Calculated properties

## NaLiTa2S6 (R3)
GGA-PBE results
computed direct band gap: 1.083 eV

## NaNbO3 (R3m)
PBE0@PBE results
computed direct band gap: 5.949 eV
experiment: NaNbO3 (Pbcm): smallest direct gap 4.45 eV (295 K, spectroscopic ellipsometry)

## 2H-CuInO2 (P6_3/mmc), -2.4% biaxial strain in the (0001) plane
PBE0 results
computed direct band gap: 3.473 eV

## CdAl4O7 (C2/c), +2.4% uniaxial strain along [100], other dimensions held
PBE0@PBE results
computed direct band gap: 5.444 eV

## TiSn2S5Se (P3m1), +1.5% uniaxial strain along [0001]
HSEsol results
remark: doubtful: the step to a band edge, which was taken from another method's bands, may not hold here
computed direct band gap: 0.885 eV

## SrMg2As2 (P-3m1)
rSCAN results
computed direct band gap: 2.146 eV

## Ba2ZrTiO6 (Pmm2), -0.75% biaxial strain in the (001) plane
GGA-PBEsol results
computed direct band gap: 2.741 eV

## Si2N2O (Cmc2_1)
GGA-PBEsol results
computed direct band gap: 4.936 eV

## CsRbSr2Cl6 (Amm2), +1% biaxial strain in the (001) plane, other dimensions held
GGA-PBE results
computed direct band gap: 5.157 eV

## ZrCl4 (P2/c), +0.75% biaxial strain in the (010) plane
HSE06@PBE results
computed direct band gap: 5.215 eV

## ordered In0.5Ga0.5S (P-6m2)
PBE+D3(BJ) results
computed direct band gap: 1.015 eV

## Sc3InAlN5 (R3m), +3.6% biaxial strain in the (0001) plane
DFT-LDA results
computed direct band gap: 1.813 eV

## BaCdPF (P4/nmm)
HSE06@PBE results
computed direct band gap: 1.869 eV

## W2Mo2S3Se5 (Cm)
PBE+D3(BJ) results
computed direct band gap: 1.216 eV

## GaAlO3 (R3m), -2% uniaxial strain along [1-100]
HSE06@PBE results
computed direct band gap: 3.701 eV
experiment: GaAlO3 (alloy, R-3c): band gap 6.45 eV (film, XPS energy-loss onset)

## phenacite-type Ge3N4, started as P63/m
HSE06@PBE results
computed direct band gap: 3.601 eV

## SiC (P3m1)
GGA-PBEsol results
computed direct band gap: 2.913 eV
experiment: SiC (cubic, F-43m): smallest direct gap 6.0 eV (300 K)

## ZnTe (F-43m), +1% biaxial strain in the (111) plane
GW (G₀W₀@PBE) results
computed direct band gap: 1.809 eV
experiment: unstrained ZnTe (F-43m): band gap 2.26 eV

## ordered ZnS0.625Se0.375 (P3m1), +2% uniaxial strain along [1-100], other dimensions held
r2SCAN meta-GGA results
computed direct band gap: 1.929 eV

## BiSbS3, sheet, +0.8% biaxial strain in its plane
GGA-PBE results
computed direct band gap: 1.543 eV

## KLaTi2O6 (Amm2)
PBEsol+U results
computed direct band gap: 2.895 eV

## InAlSeTe (P3m1), +1.6% biaxial strain in the (0001) plane
GW (G₀W₀@PBE) results
computed direct band gap: 0.857 eV

## Sc3InGaN5 (Cm), -1.2% biaxial strain in the (001) plane
GGA-PBE results
computed direct band gap: 1.398 eV

## TiAsCl (P3m1)
PBEsol0 results
computed direct band gap: 2.272 eV

## Sc2InAlN4 (P2/m)
GGA-PBE results
computed direct band gap: 1.547 eV

## YLuSi2O7 (C2), +0.8% biaxial strain in the (001) plane
SCAN results
computed direct band gap: 5.095 eV

## ordered Mg0.75Cd0.25O (Pm-3m)
GGA-PBE results
computed direct band gap: 2.936 eV

## Y3In2Al2GaN8 (Cm), -1.2% uniaxial strain along [100]
AM05 results
computed direct band gap: 1.482 eV

## InGaAlP3 (P3m1), +3% biaxial strain in the (0001) plane, other dimensions held
GW (G₀W₀@PBE) results
computed direct band gap: 1.556 eV

## InTe (P6_3/mmc)
HSE06@PBE results
computed direct band gap: 0.842 eV
experiment: InTe (P63/mmc): band gap 1.8 eV (film, 2 layers, scanning tunnelling spectroscopy)

## ordered Ga0.5Al0.5N (R-3m), +2% biaxial strain in the (0001) plane
GGA-PBEsol results
computed direct band gap: 2.383 eV

## KO3Br (R3m), -2% biaxial strain in the (0001) plane
GW (G₀W₀@PBE) results
computed direct band gap: 6.550 eV